DFT results

[vdW-DF-C09] BaSb2O6 (P4/mmm), -1% biaxial strain in the (001) plane: volume = 14.8 Å³ per atom; vs expt.: unstrained BaSb2O6 (P-31m): volume = 15.59 Å³/atom (294 K, diffraction)
[PET-OMat-S+D3(BJ) (machine-learned potential)] Na2CdCl4 (sodium cadmium chloride) (Cmmm, orthorhombic): volume = 24.4 Å³ per atom
[N12] L12 Pt3Ni (Pm-3m): volume = 14.1 Å³ per atom
[mBEEF] GeSi4C (Cm, monoclinic): volume = 16.6 Å³ per atom
[HSE06] Sr2PdPtAg2Ge4 (C222, orthorhombic): volume = 20.7 Å³ per atom
[PBEsol] Pb6HfO8 (lead hafnium oxide) (Fm-3m, cubic): volume = 17.7 Å³ per atom
[PBEsol] ordered In0.25Al0.75Sb (Pmm2, orthorhombic): volume = 30.4 Å³ per atom
[r2SCAN] PbMgSnTe3 (lead magnesium tin telluride) (Imm2, orthorhombic): volume = 31.4 Å³ per atom
[HSE06+D3(BJ)] SbS2 (C2/m, monoclinic): volume = 21.6 Å³ per atom
[rVV10] CdI2-type HfS2: volume = 22.7 Å³ per atom
[HSEsol] YAu2Ge2 (I4/mmm): volume = 19.1 Å³ per atom
[r2SCAN] BaAgO2 (Cmcm): volume = 18.0 Å³ per atom
[HSE06] Ca4La4IrRu (I4/mmm): volume = 36.8 Å³ per atom
[PBEsol] scheelite-type NaBiW2O8 (I-4, tetragonal): volume = 13.1 Å³ per atom
[HSE03] TaIrSi2 (tantalum iridium silicide) (Pmc21, orthorhombic): volume = 14.5 Å³ per atom
[HSE06] AlRh6Si4 (aluminum rhodium silicide) (P-6m2, hexagonal): volume = 13.7 Å³ per atom
[LDA] ordered Hf0.5Ti0.5Se2 (P2/m, monoclinic), at 1 gigapascals: volume = 21.0 Å³ per atom
[r2SCAN] Cr4In (P-1): volume = 13.0 Å³ per atom
[HSE06] Pt2NiGe (platinum nickel germanide) (Fmmm, orthorhombic): volume = 13.7 Å³ per atom
[r2SCAN+D3(BJ)-ATM] CaFAt (P4/nmm, tetragonal): volume = 25.6 Å³ per atom
[rigid-ion Morse (force field)] SrAl2Si2O8 (P-3, trigonal): volume = 13.4 Å³ per atom
[r2SCAN] anatase (TiO2): volume = 11.4 Å³ per atom; vs expt.: volume = 11.17 Å³/atom (diffraction)
[PET-MAD-S 1.6 (machine-learned potential)] Mg-Ta-Cu compound MgTaCu2 (Pmmm, orthorhombic): volume = 14.7 Å³ per atom
[PBEsol] Sc2InAl2N5 (R3m): volume = 10.3 Å³ per atom
[r2SCAN+D3(BJ)] Rb2AgRhF6 (rubidium silver rhodium fluoride) (Fm-3m, cubic): volume = 16.1 Å³ per atom
[PBEsol] ordered Cd0.25Zn0.75Se0.75Te0.25 (Cm, monoclinic), uniaxial [001] strain of +1.5%: volume = 25.2 Å³ per atom
[LAK] Pt4GaSi (platinum gallium silicide) (P4/mmm, tetragonal): volume = 16.4 Å³ per atom
[rVV10] rock-salt HfC, uniaxial [110] strain of +1.5%: volume = 12.9 Å³ per atom
[PET-OMat-S (machine-learned potential)] ordered Sn0.5Ge0.5 (P3m1, trigonal), at 1.5 gigapascals: volume = 29.3 Å³ per atom
[PBEsol] V-Pd-Pt compound V2Pd5Pt (I4/mmm, tetragonal) (remark: not the ground state): volume = 14.2 Å³ per atom
[AM05] Sn3Ge3SeSTe4 (Cm): volume = 27.0 Å³ per atom
[r2SCAN] ordered Sc0.25In0.5Al0.25N (Cmmm, orthorhombic): volume = 11.4 Å³ per atom